At the HSE06@PBE level, SiPCl (P1) (uniaxially strained by +0.8% along [001]) shows a calculated band gap Eg of 1.33 eV.
According to LDA, chalcopyrite CuAlS2 (I-42d) (-1% uniaxial strain along [001]) has a calculated band gap Eg of 1.86 eV. As measured, CuAlS2 (I-42d) has a band gap of 3.55 eV (as the free exciton's energy, at 10 or 77 K, by photoluminescence, on a single crystal).
At the HSEsol level, CdZnGeO4 (Pmma) shows a calculated band gap Eg of 2.12 eV.
According to GW (G0W0@PBE), Rb2BiNbO6 (Fm-3m) has a calculated band gap Eg of 1.12 eV.
At the PBE0 level, Sn2AlTaO6 (P4/mmm) shows a calculated band gap Eg of 2.91 eV.
According to optB88-vdW, MoVS3Se (P3m1) has a calculated band gap Eg of 0.00 eV.
According to GLLB-SC, ordered Sn0.5Ge0.5AlO3 (R3) (+2.4% (0001) biaxial strain, out-of-plane dimension fixed) has a calculated band gap Eg of 2.43 eV.
At the GW (G0W0@PBE) level, tetragonal perovskite PbTiO3 (biaxial ε∥ = +2%, (001) plane) shows a calculated band gap Eg of 3.32 eV.
At the HSE06@PBE level, rocksalt CsCl shows a calculated band gap Eg of 6.28 eV. Experimentally, CsCl (Pm-3m) has a band gap of 8.3 eV.
At the HSE03 level, TiSnO4 (P63mc) shows a calculated band gap Eg of 5.43 eV.
At the PBE level, PbSi2Ge3 (I-4m2) (I-4m2 order) shows a calculated band gap Eg of 0.00 eV.
At the GLLB-SC level, ordered Mg0.25Zn0.75O (P3m1) (biaxial ε∥ = -0.8%, (0001) plane) shows a calculated band gap Eg of 3.00 eV. In experiments on Mg0.25Zn0.75O (alloy, P63mc), the band gap is 3.83 eV (film, optical absorption).
According to PBEsol, PdAs2 (I4/mmm) (biaxial ε∥ = +1.2%, (001) plane) has a calculated band gap Eg of 0.00 eV.
According to GW (G0W0@PBE), CuAgCl2 (P-4m2) (at 4 GPa) has a calculated band gap Eg of 1.16 eV.
According to HSE06, Sr2PbTiO6 (P4/mmm) has a calculated band gap Eg of 1.40 eV.
At the HSE06 level, a 2D sheet of TiVS4 shows a calculated band gap Eg of 0.00 eV.
According to WC, Rb2AuInBr6 (Fm-3m) has a calculated band gap Eg of 0.00 eV.
At the PBE level, BiNbAs2I2 (Imm2) shows a calculated band gap Eg of 0.00 eV.
At the GLLB-SC level, ordered Zn0.5Hg0.5S0.5Se0.5 (P3m1) (P = 1.5 GPa) shows a calculated band gap Eg of 1.02 eV.
At the PBE+SOC level, Pt3Ag (Cmmm) shows a calculated band gap Eg of 0.00 eV.
According to LDA, Mn4Bi3As (P-6m2) has a calculated band gap Eg of 0.00 eV.
According to GW (G0W0@PBEsol), SrCa2F6 (I4/mmm) (uniaxially strained by +3% along [100]) has a calculated band gap Eg of 10.30 eV.
At the HSE06@PBE level, phenacite-type Ge3N4 (uniaxially strained by +1% along [0001]) shows a calculated band gap Eg of 3.23 eV.
According to optB86b-vdW, ordered SrZr0.5Ti0.5O3 (I4/m) has a calculated band gap Eg of 2.72 eV.
At the HSE06@PBE level, Ba2ZnMoO6 (Fm-3m) shows a calculated band gap Eg of 4.11 eV.
According to HSE06@PBE, MgBeSe2 (P63mc) has a calculated band gap Eg of 3.56 eV.
At the PW91 level, ZnPtF6 (R-3) shows a calculated band gap Eg of 1.93 eV.
At the revPBE level, SnSi5Ge5C (Cm) (remark: doubtful: the gap is so narrow that the bands may be crossed or inverted) shows a calculated band gap Eg of 0.11 eV.
According to PBE+D3(BJ), ordered Sn0.5Ge0.5S0.5Se1.5 (P3m1) (uniaxially strained by +1% along [1-100]) (remark: doubtful: the gap is so narrow that the bands may be crossed or inverted) has a calculated band gap Eg of 0.03 eV.
At the r2SCAN+D3(BJ) level, Ga2AlBP4 (Pmm2) shows a calculated band gap Eg of 1.21 eV.
At the PBE level, InAlO3 (Cm) (uniaxially strained by -1.5% along [001]) shows a calculated band gap Eg of 1.71 eV.
According to r²SCAN, Te2SiO6 (P21/c) has a calculated band gap Eg of 3.97 eV.